Formula, Space group, System, Functional, Remark, Result, observed
AuCu2I3, P3m1, "neutral Cu vacancy (V_Cu) (site 4 of 4), 36-atom simulation cell", PBE+D3(BJ), -, computed largest energy gap near the Fermi level 0.499 eV; computed electronic gap between occupied and empty levels 0.000 eV, -
diamond cubic Si, Fd-3m, -, WC, -, computed largest energy gap near the Fermi level 0.478 eV; computed electronic gap between occupied and empty levels 0.478 eV, "band gap 1.12 eV (diamond cubic, 300 K, absorptance spectroscopy with Tauc analysis)"
SnSi5C6, R3, -, PBEsol0, -, computed largest energy gap near the Fermi level 3.936 eV; computed electronic gap between occupied and empty levels 3.936 eV, -
hexagonal diamond (carbon), -, -, PBE0+D4, -, computed largest energy gap near the Fermi level 5.135 eV; computed electronic gap between occupied and empty levels 5.135 eV, "C (diamond, Fd-3m): band gap 5.4 eV (298 K)"
TiSnS4, P-3m1, "neutral S-on-Sn antisite, 24-atom cell", B3LYP, -, computed largest energy gap near the Fermi level 1.508 eV; computed electronic gap between occupied and empty levels 1.508 eV, -
ordered Al0.5Ga0.5N, R-3m, "neutral Al vacancy (V_Al), 52-atom simulation cell", PW91, -, computed largest energy gap near the Fermi level 2.672 eV; computed electronic gap between occupied and empty levels 0.000 eV, -
ScInAl2O6, R3, -, HSEsol, -, computed largest energy gap near the Fermi level 5.233 eV; computed electronic gap between occupied and empty levels 5.233 eV, -
CdAs2, I4122, under +1% of biaxial strain in the (001) plane, PBEsol+SOC, -, computed largest energy gap near the Fermi level 0.222 eV; computed electronic gap between occupied and empty levels 0.222 eV, "unstrained CdAs2 (tetragonal, I4122): band gap 1.0 eV"
ordered Ge0.625Si0.375, Cm, "neutral antisite Ge on the Si sublattice (Ge_Si) (site 1 of 6), 32-atom simulation cell", r2SCAN0, -, computed largest energy gap near the Fermi level 1.457 eV; computed electronic gap between occupied and empty levels 1.457 eV, -
HgBrI, P-4m2, -, HSE06@PBE, -, computed largest energy gap near the Fermi level 1.747 eV; computed electronic gap between occupied and empty levels 1.747 eV, "HgBrI (alloy, Cmc21): band gap 2.7 eV (approximate absorption edge from UV-vis diffuse reflectance)"
Al2PAs, P-4m2, "neutral As vacancy, 32-atom cell", DFT (LDA), "doubtful: the moment doesn't fit the electron count, so bands are partly filled on this k-mesh", computed largest energy gap near the Fermi level 0.370 eV; computed electronic gap between occupied and empty levels 0.000 eV, -
ReAg2Cl6, R-3, "neutral antisite Ag on the Re sublattice (Ag_Re), 36-atom simulation cell", hybrid DFT (HSE06), not the ground state; doubtful, computed largest energy gap near the Fermi level 1.159 eV, -
ordered W0.25Mo0.75S1.5Se0.5, P-6m2, -, HSE06@PBE, -, computed largest energy gap near the Fermi level 1.257 eV; computed electronic gap between occupied and empty levels 1.257 eV, -
MnAlO3, P-1, "neutral O vacancy (V_O) (site 3 of 3), 30-atom simulation cell", DFT (r2SCAN), -, computed largest energy gap near the Fermi level 0.849 eV; computed electronic gap between occupied and empty levels 0.849 eV, -
yttrium monoaluminate (YAlO3), R32, "neutral Y vacancy (V_Y), 40-atom simulation cell", PBE0, -, computed largest energy gap near the Fermi level 3.710 eV; computed electronic gap between occupied and empty levels 2.586 eV; net spin magnetisation per cell 3 μB; maximum site-projected spin moment 0.496 μB, -
SiCO4, C2221, "N dopant on an O site (N_O) (site 1 of 2), 6.25% N substitution", PBE+D3(BJ), -, computed largest energy gap near the Fermi level 4.871 eV; computed electronic gap between occupied and empty levels 1.068 eV, -